{"compound": "SnGeSi4", "space_group": "P3m1, no. 156", "method": "MACE-MPA-0 (machine-learned potential)", "elastic constant C44 [GPa]": 31.15, "Poisson's ratio (Hill average)": 0.298, "Vickers hardness (empirical estimate) [GPa]": 5.271, "longitudinal speed of sound in a polycrystal [km/s]": 5.795, "transverse speed of sound in a polycrystal [km/s]": 3.106, "elastic Debye temperature [K]": 361.9}
{"compound": "Co3Pd", "space_group": "P-6m2, no. 187", "method": "EAM (force field)", "elastic constant C44 [GPa]": 52.92, "Poisson's ratio (Hill average)": 0.355, "longitudinal speed of sound in a polycrystal [km/s]": 5.133, "transverse speed of sound in a polycrystal [km/s]": 2.431, "elastic Debye temperature [K]": 353.6}
{"compound": "ordered AlP0.5As0.5", "space_group": "R-3m, no. 166", "method": "GFN1-xTB (tight binding)", "elastic constant C44 [GPa]": 54.06, "Poisson's ratio (Hill average)": 0.312, "longitudinal speed of sound in a polycrystal [km/s]": 5.932, "transverse speed of sound in a polycrystal [km/s]": 3.101, "elastic Debye temperature [K]": 403.5}
{"compound": "anti-Ruddlesden-Popper Sr4Sb2O", "space_group": "I4/mmm", "method": "MACE-MPA-0 (machine-learned potential)", "elastic constant C44 [GPa]": 22.06, "Poisson's ratio (Hill average)": 0.234, "longitudinal speed of sound in a polycrystal [km/s]": 4.050, "transverse speed of sound in a polycrystal [km/s]": 2.386, "elastic Debye temperature [K]": 250.7}
{"compound": "NaTiNI", "space_group": "R3m, no. 160", "method": "PET-OMat-S (machine-learned potential)", "elastic constant C44 [GPa]": 18.36, "Poisson's ratio (Hill average)": 0.277, "longitudinal speed of sound in a polycrystal [km/s]": 4.632, "transverse speed of sound in a polycrystal [km/s]": 2.571, "elastic Debye temperature [K]": 321.1}
{"compound": "fcc Au", "method": "DFT (r2SCAN)", "elastic constant C44 [GPa]": 27.12, "Poisson's ratio (Hill average)": 0.441, "longitudinal speed of sound in a polycrystal [km/s]": 3.125, "transverse speed of sound in a polycrystal [km/s]": 1.014, "elastic Debye temperature [K]": 132.2, "expt.": "C44 = 42 GPa (fcc, 298 K), Poisson's ratio = 0.42, longitudinal speed of sound = 3200 m/s (typical value), transverse speed of sound = 1220 m/s, Debye temperature = 175 K (from electrical resistivity)"}
{"compound": "Y2InN3", "space_group": "P-3m1, no. 164", "system": "in the unit cell of Sc2InN3", "method": "PET-OMat-S (machine-learned potential)", "elastic constant C44 [GPa]": 151.6, "Poisson's ratio (Hill average)": 0.304, "longitudinal speed of sound in a polycrystal [km/s]": 7.881, "transverse speed of sound in a polycrystal [km/s]": 4.181, "elastic Debye temperature [K]": 607.2}
{"compound": "NaCl-type CuBr", "method": "DFT (r2SCAN)", "elastic constant C44 [GPa]": 15.79, "Poisson's ratio (Hill average)": 0.389, "longitudinal speed of sound in a polycrystal [km/s]": 3.565, "transverse speed of sound in a polycrystal [km/s]": 1.520, "elastic Debye temperature [K]": 190.7, "expt.": "CuBr (F-43m): longitudinal speed of sound = 3.33 km/s (single crystal, low temperature, resonant Brillouin scattering), Debye temperature = 163 K (from elastic constants, from the elastic constants measured by Hanson et al.)"}
{"compound": "In4Sb3Bi", "space_group": "P-4m2, no. 115", "method": "DFT (PBE)", "remark": "doubtful", "elastic constant C44 [GPa]": 13.75, "Poisson's ratio (Hill average)": 0.334, "longitudinal speed of sound in a polycrystal [km/s]": 3.017, "transverse speed of sound in a polycrystal [km/s]": 1.505, "elastic Debye temperature [K]": 150.2}
{"compound": "ordered HgSe0.5Te0.5", "space_group": "R3m, no. 160", "method": "DFT (PBEsol)", "elastic constant C44 [GPa]": 11.90, "Poisson's ratio (Hill average)": 0.364, "longitudinal speed of sound in a polycrystal [km/s]": 2.832, "transverse speed of sound in a polycrystal [km/s]": 1.308, "elastic Debye temperature [K]": 138.7}
{"compound": "In2GaAlP4", "space_group": "P3m1", "system": "on the lattice of In2GaAlAs4", "method": "PET-OMat-S (machine-learned potential)", "elastic constant C44 [GPa]": 30.40}
{"compound": "TaN", "space_group": "P63/mmc, no. 194", "method": "PET-MAD-S 1.6 (machine-learned potential)", "elastic constant C44 [GPa]": 192.1}
{"compound": "Fe5Co4Ni", "space_group": "P4/mmm, no. 123", "method": "EAM (force field)", "elastic constant C44 [GPa]": 123.7, "Poisson's ratio (Hill average)": 0.339}
{"compound": "W3Mo3Co7", "space_group": "R3m, no. 160", "method": "MACE-MPA-0 (machine-learned potential)", "elastic constant C44 [GPa]": 84.89}
{"compound": "RuNiSi4", "space_group": "R-3m, no. 166", "method": "PET-OMat-S (machine-learned potential)", "elastic constant C44 [GPa]": 36.75, "Poisson's ratio (Hill average)": 0.401, "longitudinal speed of sound in a polycrystal [km/s]": 6.061, "transverse speed of sound in a polycrystal [km/s]": 2.466, "elastic Debye temperature [K]": 342.2}
{"compound": "Sc4CdAs4S", "space_group": "R3m, no. 160", "method": "PET-OMat-S+D3(BJ) (machine-learned potential)", "elastic constant C44 [GPa]": 2.64, "Poisson's ratio (Hill average)": 0.467, "longitudinal speed of sound in a polycrystal [km/s]": 4.098, "transverse speed of sound in a polycrystal [km/s]": 1.021, "elastic Debye temperature [K]": 115.4}
{"compound": "CoCuAl2", "space_group": "P3m1, no. 156", "method": "EAM (force field)", "remark": "doubtful: it relaxed to a cell whose proportions differ from the given one's by over 8%", "elastic constant C44 [GPa]": 33.70}
{"compound": "4H-Ge", "space_group": "P63/mmc, no. 194", "system": "P63/mmc symmetry prior to optimization", "method": "GFN1-xTB (tight binding)", "elastic constant C44 [GPa]": 27.77, "Poisson's ratio (Hill average)": 0.308, "Vickers hardness (empirical estimate) [GPa]": 4.631, "longitudinal speed of sound in a polycrystal [km/s]": 4.727, "transverse speed of sound in a polycrystal [km/s]": 2.490, "elastic Debye temperature [K]": 285.8, "expt.": "Ge (Fd-3m): Poisson's ratio = 0.278 (close to -s12/s11, cube-axis value), longitudinal speed of sound = 5.41 km/s, transverse speed of sound = 3.1 km/s (293 K), Debye temperature = 374 K (compiled low-temperature limit); Ge (diamond, Fd-3m): Vickers hardness = 780 kgf/mm²"}
{"compound": "ZnInPS", "space_group": "R3m, no. 160", "method": "PET-OMAD-S (machine-learned potential)", "elastic constant C44 [GPa]": 25.84}
{"compound": "defect chalcopyrite ZnIn2Se4", "method": "PET-OMAD-S (machine-learned potential)", "elastic constant C44 [GPa]": 24.58, "Poisson's ratio (Hill average)": 0.270, "longitudinal speed of sound in a polycrystal [km/s]": 3.222, "transverse speed of sound in a polycrystal [km/s]": 1.807, "elastic Debye temperature [K]": 201.0}
{"compound": "HgBeS2", "space_group": "P3m1, no. 156", "method": "PET-OMat-S (machine-learned potential)", "elastic constant C44 [GPa]": 30.45}
{"compound": "Ag4AlGa3O8", "space_group": "P-3m1, no. 164", "method": "MACE-MPA-0 (machine-learned potential)", "elastic constant C44 [GPa]": 28.23, "Poisson's ratio (Hill average)": 0.320, "longitudinal speed of sound in a polycrystal [km/s]": 5.740, "transverse speed of sound in a polycrystal [km/s]": 2.955, "elastic Debye temperature [K]": 427.0}
{"compound": "Mg2CuZnO4", "space_group": "P4/mmm", "method": "MACE-MPA-0 (machine-learned potential)", "elastic constant C44 [GPa]": 93.85, "Poisson's ratio (Hill average)": 0.296, "longitudinal speed of sound in a polycrystal [km/s]": 7.258, "transverse speed of sound in a polycrystal [km/s]": 3.908, "elastic Debye temperature [K]": 607.5}
{"compound": "BaCaTi2O6", "space_group": "P4mm, no. 99", "method": "MACE-MPA-0 (machine-learned potential)", "elastic constant C44 [GPa]": 46.37, "Poisson's ratio (Hill average)": 0.251, "longitudinal speed of sound in a polycrystal [km/s]": 5.544, "transverse speed of sound in a polycrystal [km/s]": 3.195, "elastic Debye temperature [K]": 450.5}